vdW-DF3-opt2 gives HfWTi2Si4 in Pmm2, #25 (at a pressure of 9 GPa) a mean atomic volume of 14.7 A^3/atom.
DFT (PBEsol) predicts that FeCo3Si2 in C2/m, #12 (C2/m configuration, 41% heteroatomic pairs) has a ΔHf of -0.42 eV/atom.
DFT (r2SCAN) gives FeAu in R-3m (spins alternating (0001) planes) a density of states within about 0.4 eV of the Fermi energy of 0.847 states/eV per atom, a maximum spin magnetic moment on a single atom of 3.190 μ_B and a total energy with respect to the ferromagnetically initialised solution of 19.10 meV per Fe atom. As measured, FeAu (P4/mmm) has an ordered moment of 2.5 μB (film, for Fe).
DFT (PBEsol) predicts that In2AlN2As in P3m1, #156 (under biaxial strain of -1% in the (0001) plane) (remark: doubtful) has an energy relative to the unstrained structure of 2.070 meV atom⁻¹.
DFT (r2SCAN) gives Ba2IrAl in R3m, #160 a theoretical density of 5.493 g/cm^3, an average distance from each atom to its closest neighbor of 2.954 angstrom, a cell length a of 4.360 angstrom, a unit-cell parameter c of 27.20 angstrom and an average of the 3 shortest interatomic distances from the Ir site of 2.517 angstrom.
DFT (PBEsol) gives Rh2Pt4In7Sn in Pm, #6 a mean atomic volume of 20.5 A^3/atom.
PBEsol+DMFT gives Hf4Mo in R-3m, #166 (keeping the Ta4Mo lattice) a maximum PM-phase persistent d-shell moment of 0.093 μ_B, a largest equal-time local magnetic moment of any d shell of 1.683 μ_B and a quasiparticle mass enhancement 1/Z of 1.018.
hybrid DFT (HSE06) predicts that InBi in P-6m2, #187 (+2% strain applied along the [0001] axis) (remark: doubtful: it relaxed to a cell whose proportions differ from the given one's by over 8%) has a mean atomic volume of 29.6 A^3/atom. Experimentally, unstrained InBi (P4/nmm) has a volume of 29.88 Å³/atom (diffraction).
DFT (r2SCAN) gives BaAlBr6 in Fm-3m a density of states within about 0.2 eV of the Fermi energy of 1.349 states/eV per atom.
TASK gives UPSe in P4/nmm, #129 a density of states within about 0.2 eV of the Fermi energy of 1.002 states/eV per atom, a near-EF spin polarization of 87.01 % and a maximum spin magnetic moment on a single atom of 2.353 μ_B. Measurements on it find an ordered moment of 1.4 μB (ZrSiS type, for U).
RPA@r2SCAN gives CuAu2In2 in P-3m1, #164 a ΔHf of -0.14 eV/atom.
DFT (PBEsol) predicts that famatinite-type Cu3AsSe4 (under biaxial strain of +0.5% in the (110) plane) has a mean atomic volume of 21.1 A^3/atom.
hybrid DFT (HSE06) predicts that Ni2Se3 in Cmcm has a calculated bandgap of 1.29 eV.
hybrid DFT (HSE06) predicts that MoIrNi in P2_1/m, #11 has a mean atomic volume of 13.2 A^3/atom.
DFT (PBEsol) predicts that Y2Ir2Co in Immm (at 15 GPa) has a mean atomic volume of 17.2 A^3/atom.
DFT-LDA gives C4H8N2O2Se in P-1, #2 (+3% strain applied along the [010] axis) (remark: doubtful) a hole effective mass mh* harmonically averaged over directions of 4.124 m_e.
MACE-MPA-0+D3(BJ) (machine-learned potential) gives C12H12S4 in P2_1/c, #14 (at a pressure of 3 GPa) (remark: without LO-TO splitting) an ω_max(Γ) of 3027 cm^-1.
r2SCAN+rVV10 gives SnSTe in Cm, #8 an average of the 6 shortest interatomic distances from the Sn site of 3.040 angstrom.
DFT (PBEsol) gives FeMg5Cd in Ama2, #40 (remark: not the ground state) a theoretical density of 3.448 g/cm^3, an average distance from each atom to its closest neighbor of 2.727 angstrom, a cell length a of 9.033 angstrom, a length of lattice vector b of 7.415 angstrom, a unit-cell parameter c of 8.334 angstrom and a Mg-site bond distance averaged over the first neighbor shell of 2.973 angstrom.
DFT (PBEsol) gives BaB6 in Pm-3m a G_VRH of 134.0 GPa, a Hill Young's modulus EH of 310.2 GPa, a C11 of 397.6 GPa, a C12 of 27.38 GPa, a C44 of 107.7 GPa and a Voigt-Reuss-Hill Poisson ratio ν_VRH of 0.157. When it is measured, the Young's modulus is 385.4 GPa (293 K).
SevenNet-0 (machine-learned potential) predicts that Ga4Al3P3Sb4 in R3m, #160 has a C44 of 12.21 GPa, a Voigt-Reuss-Hill Poisson ratio ν_VRH of 0.342, a calculated Vickers hardness (empirical relation) of 2.540 GPa, a longitudinal wave speed cL in a polycrystal of 4.018 km/s, a transverse acoustic velocity vT in polycrystalline form of 1.972 km/s and a Debye temperature from elastic constants of 223.2 K.
SevenNet-0 (machine-learned potential) gives BaAgAsS4 in I-4, #82 a ΔHf of -0.65 eV/atom.
DFT (PBEsol) gives Ta4V2FeRu in P4/mmm, #123 a mean atomic volume of 14.9 A^3/atom.
PET-OMat-S (machine-learned potential) gives NiPtZn10 in Imm2, #44 a lowest zone-center optical phonon frequency (negative if imaginary) of 68.82 cm^-1.
DFT (r2SCAN) predicts that Co2Ag3Cu3 in Amm2 (+4.5% shear strain between [010] and [001]) has a magnetization M of 0.44 μ_B/atom.
hybrid DFT (HSE06) gives Ca2Fe2Cu in Immm (remark: not the ground state; doubtful: it relaxed to a cell whose proportions differ from the given one's by over 8%) a ΔHf of 0.22 eV/atom.
DFT (PBEsol) predicts that L12-ordered CoPt3 (+1.5% [110] uniaxial strain, lateral dimensions fixed) (remark: doubtful) has a magnetization M of 0.72 μ_B/atom. When unstrained Co0.25Pt0.75 (Pm-3m) is measured, the saturation moment per atom is 0.7 μB.
DFT (r2SCAN) gives PdNi3Au3In3 in P3m1, #156 a ΔHf of -0.15 eV/atom.
PET-OMAD-S (machine-learned potential) predicts that face-centered cubic Au (under biaxial strain of +1.5% in the (111) plane) has an energy relative to the unstrained structure of 2.397 meV atom⁻¹ and a mean biaxial stress (tension positive) of 1.461 GPa.
PET-OMat-S (machine-learned potential) predicts that Li2LaNi in Cmcm (remark: doubtful: it relaxed to a cell whose proportions differ from the given one's by over 8%) has a lowest zone-center optical phonon frequency (negative if imaginary) of 45.78 cm^-1.
hybrid DFT (HSE06) predicts that Na2Fe2OSe2 in I4/mmm (spins up-down-up-down) has a maximum spin magnetic moment on a single atom of 3.567 μ_B. Measurements on Na2Fe2OSe2 (I4/mmm) find an ordered moment of 3 μB (powder, for Fe, 57Fe Mössbauer hyperfine field extrapolated to 0 K).
DFT (r2SCAN) predicts that Sr3Ru2O7 in I4/mmm (-2.4% biaxial strain in the (001) plane) has a cell length a of 3.850 angstrom, a unit-cell parameter c of 20.69 angstrom, a theoretical density of 6.248 g/cm^3, an average distance from each atom to its closest neighbor of 2.107 angstrom, a minimum first-shell distance around O of 1.925 angstrom and a largest O–ligand distance in the first coordination shell of 2.024 angstrom. Experiment gives unstrained Sr3Ru2O7 (Sr3Ti2O7 type, I4/mmm) a = 3.89, c = 20.552 Å.